{"compound": "Na3H2I", "space_group": "Immm", "system": "(1 0 0) face, 8.6 Å thin film", "method": "hybrid DFT (HSE06)", "surface energy [J/m2]": 0.3}
{"compound": "NdPdGe2", "space_group": "Cmcm", "method": "DFT-PBEsol", "maximum local spin moment [Bohr magnetons]": 3.076}
{"compound": "Pb7S2Se2Te3", "space_group": "P-1", "method": "HISS+SOC", "remark": "doubtful: the gap is so narrow that the bands may be inverted", "harmonic average of the effective mass of holes over crystal directions [m₀]": 0.051}
{"compound": "NdNi2P2", "space_group": "I4/mmm", "system": "(1 0 0) face, 3.9 Å thin film", "method": "DFT-PBEsol", "surface energy [J/m2]": 1.6}
{"compound": "Ac2S2Te", "space_group": "P-3m1", "system": "(11-20) surface, 9.7 Å film", "method": "hybrid DFT (HSE06)", "EA [eV]": 2.1}
{"compound": "Co2NiAl3", "space_group": "P4/mmm", "system": "neutral N at an interstitial site (N_{i}), relative to the pure elements, supercell of 24 atoms", "method": "DFT-PBEsol", "formation enthalpy [eV]": 1.4}
{"compound": "NaPdTl2F6", "space_group": "I4/mmm", "system": "(1 0 0) face, 8.9 Å thin film", "method": "hybrid DFT (HSE06)", "density of states N(E) averaged over approximately EF ± 0.2 eV [states/eV per atom]": 0.493}
{"compound": "GeS", "space_group": "P63mc", "system": "2D form, layer count 2", "experiment": "GeS (Pnma): electron affinity = 4.11 eV (photoemission ionisation energy minus band gap)", "method": "hybrid DFT (HSE06)", "remark": "doubtful", "EA [eV]": 5.0}
{"compound": "BaCuBi", "space_group": "I41md", "system": "(1 1 0) face, 10.0 Å thin film", "method": "DFT (r2SCAN)", "EA [eV]": 3.0}
{"compound": "PbSnSeTe", "space_group": "R-3m", "system": "Bi substituting for Te (next to 6 Pb), 1 in 8", "method": "TM", "theoretical electronic gap between occupied and empty levels [eV]": 0.000}
{"compound": "Nb2Te", "space_group": "C2/m", "system": "I substituting for Te (site 2 of 2), 1 in 12", "method": "HSEsol", "density of states N(E) averaged over approximately EF ± 0.4 eV [states/eV per atom]": 0.449}
{"compound": "TiCu2Al", "space_group": "Fm-3m", "system": "Hg substitutional on Al (Hg_{Al}), 1 of 8 replaced", "method": "r²SCAN-L", "density of states N(E) averaged over approximately EF ± 0.4 eV [states/eV per atom]": 0.432}
{"compound": "BaMgBiF", "space_group": "P4/nmm", "system": "(1 0 0) face, 13.9 Å thin film", "method": "r²SCAN+D3(BJ)-ATM", "EA [eV]": 2.1}
{"compound": "Co3CuAl4", "space_group": "P2/m", "system": "Pt substitutional on Cu (Pt_{Cu}), 1 of 4 replaced", "method": "DFT-PBEsol", "density of states N(E) averaged over approximately EF ± 0.4 eV [states/eV per atom]": 0.569}
{"compound": "Ca6InO8", "space_group": "Fm-3m", "system": "neutral Kr at an interstitial site (Kr_{i}), relative to the pure elements, supercell of 30 atoms", "method": "DFT (r2SCAN)", "formation enthalpy [eV]": 1.8}
{"compound": "Ti3GaC", "space_group": "Cmmm", "system": "neutral native Ga interstitial (Ga_{i}), relative to the pure elements, supercell of 30 atoms", "method": "r²SCAN+D3(BJ)-ATM", "formation enthalpy [eV]": 1.3}
{"compound": "hexagonal GaTe", "space_group": "P63/mmc", "system": "Be substituting for Ga, 1 in 16", "method": "DFT (LDA)", "theoretical electronic gap between occupied and empty levels [eV]": 0.000}
{"compound": "Sc5GeSeS4", "space_group": "C2/m", "method": "HSE12s", "V/N [Å^3/atom]": 20}
{"compound": "RuCoNi2", "space_group": "R-3m", "method": "DFT-PBEsol", "E_f [eV per atom]": 0.1}
{"compound": "CaIr4Zn8", "space_group": "I4/mmm", "method": "r²SCAN+SOC", "density of states N(E) averaged over approximately EF ± 0.4 eV [states/eV per atom]": 0.378}
{"compound": "Co2CuAl2", "space_group": "I4/mmm", "method": "MACE-MPA-0 (machine-learned potential)", "remark": "doubtful: it relaxed to a cell whose proportions differ from the given one's by over 8%", "lowest q = 0 optical phonon frequency ν_opt (minus sign if imaginary) [cm^-1]": 132.5}
{"compound": "MgSiO3 post-perovskite", "space_group": "Cmcm", "system": "Ag substitutional on Mg (Ag_{Mg}), 1 of 12 replaced", "method": "DFT (LDA)", "net spin magnetic moment per cell [Bohr magnetons]": 1, "maximum local spin moment [Bohr magnetons]": 0.408}
{"compound": "TiMo3Ge7Si", "space_group": "Pm", "system": "neutral Ti antisite on the Mo site (Ti_{Mo}) (site 3 of 3), 24-atom simulation cell", "method": "MS-B86bl", "density of states N(E) averaged over approximately EF ± 0.4 eV [states/eV per atom]": 0.457}
{"compound": "Ba2Sc2O5", "space_group": "C2/c", "system": "H substitutional on O (H_{O}) (site 2 of 4), 1 of 20 replaced", "method": "DFT (r2SCAN)", "remark": "doubtful: two programs disagree under PBEsol", "net spin magnetic moment per cell [Bohr magnetons]": 1}
{"compound": "ZrSbSe", "space_group": "Immm", "system": "(1 0 0) face, 9.4 Å thin film", "method": "hybrid DFT (HSE06)", "theoretical band-gap energy [eV]": 0.0}
{"compound": "Pb6S5", "space_group": "C2/m", "system": "(110) surface, 17.6 Å film", "method": "HSE03", "theoretical band-gap energy [eV]": 0.0}
{"compound": "CdGe2O5", "space_group": "P-1", "system": "Bi substitutional on Cd (Bi_{Cd}), 1 of 4 replaced", "method": "SevenNet-l3i5 (machine-learned potential)", "ΔE_sub [eV]": 0.3}
{"compound": "PdAuAgIn", "space_group": "I-4m2", "system": "(1 0 0) face, 8.3 Å thin film", "method": "r²SCAN+SOC", "density of states N(E) averaged over approximately EF ± 0.2 eV [states/eV per atom]": 0.369}
{"compound": "Hf3Se4", "space_group": "C2/m", "system": "(1 1 0) face, 13.7 Å thin film", "method": "HISS", "workfunction [eV]": 4.1}
{"compound": "TaTi3Cu6Ga2", "space_group": "Cm", "method": "hybrid DFT (HSE06)", "theoretical band-gap energy [eV]": 0.0}
{"compound": "Hf3RhPd2Al3", "system": "(10-10) film, about 12 Å thick (on the ordered crystal's own axes), with Pt for the outermost Pd", "method": "hybrid DFT (HSE06)", "workfunction [eV]": 4.1}
{"compound": "CdHg2SSe2", "space_group": "Cmc21", "method": "PET-MAD-S 1.6+D3(BJ) (machine-learned potential)", "Hill shear modulus [GPa]": 12.77, "E_VRH [GPa]": 35.44, "Poisson's ratio νH in the Hill approximation": 0.387, "isotropic aggregate VP [km/s]": 3.146, "aggregate shear-wave velocity VS [km/s]": 1.349, "ΘD (elastic) [K]": 149.9}